DFT results

Compound & Symmetry & measured & Functional & Remark & Volume [Å³ per atom] \\
\hline
monoclinic Na$_{3}$Li$_{2}$SbO$_{5}$ & Cm & - & DFT-r2SCAN & - & 12.0 \\
monoclinic PbSn$_{5}$Se$_{6}$ & C2/m & - & DFT-r2SCAN & - & 27.6 \\
monoclinic Ir$_{2}$Co & C2/m & - & DFT-PBEsol & - & 12.9 \\
BaSrMg2In6 & C222 & - & DFT-HSE06 & - & 28.9 \\
rutile VO$_{2}$ & - & volume 9.77 Å³/atom (diffraction) & DFT-r2SCAN & - & 9.8 \\
monoclinic Ga$_{4}$AlAsSb$_{4}$ & Cm & - & PET-OMat-S (machine-learned potential) & - & 28.8 \\
tetragonal MoNi$_{2}$Cu & P4/mmm & - & SevenNet-0 (machine-learned potential) & doubtful: it relaxed to a cell whose proportions differ from the given one's by over 8% & 12.3 \\
tetragonal LaAuCuGa$_{2}$ & P4/nmm & - & r²SCAN+rVV10 & - & 19.2 \\
orthorhombic In$_{6}$Ga$_{4}$As$_{3}$P$_{3}$Sb$_{4}$ & C222 & - & PET-OMat-S (machine-learned potential) & - & 28.8 \\
monoclinic MgAgInSeS$_{2}$ & Cm & - & DFT (LDA) & - & 24.1 \\
triclinic Hg$_{4}$SeTe$_{2}$S & P1 & - & DFT-PBEsol & - & 30.8 \\
cubic V & Im$\bar{3}$m & volume 13.78 Å³/atom (diffraction) & PET-OMat-S (machine-learned potential) & - & 13.4 \\
IrRh2Al4 & Cmmm & - & MACE-MPA-0 (machine-learned potential) & - & 15.0 \\
hexagonal ScZrCu$_{4}$Ga$_{2}$ & P$\bar{6}$m2 & - & DFT-r2SCAN & - & 15.1 \\
chalcopyrite CdSnSb$_{2}$ & - & - & DFT-HSE06 & - & 34.7 \\
Sr6Hg4Sn3Ge & C2 & - & DFT-PBEsol & - & 31.0 \\
orthorhombic HfZrTi$_{6}$N$_{8}$ & Fmmm & - & DFT-PBEsol & - & 9.9 \\
cubic Zr2C & Fd-3m & - & PET-OMat-S (machine-learned potential) & - & 17.3 \\
orthorhombic Rh$_{2}$AgZn$_{3}$ & Cmmm & - & PET-MAD-S 1.6 (machine-learned potential) & - & 13.8 \\
RuRh2Co2Al5 & P2/m & - & DFT-PBEsol & - & 12.4 \\
rhombohedral ZnSe & R3m & ZnSe (F-43m): volume 22.55 Å³/atom (diffraction) & DFT-PBEsol & - & 22.4 \\
rhombohedral Ta$_{2}$W$_{3}$ & R$\bar{3}$m & - & DFT-r2SCAN & - & 16.6 \\
RhZn2Al6 & P-62m & - & DFT-PBEsol & - & 15.4 \\
Hf2ZrScAl6 & C2 & - & DFT-PBEsol & - & 18.1 \\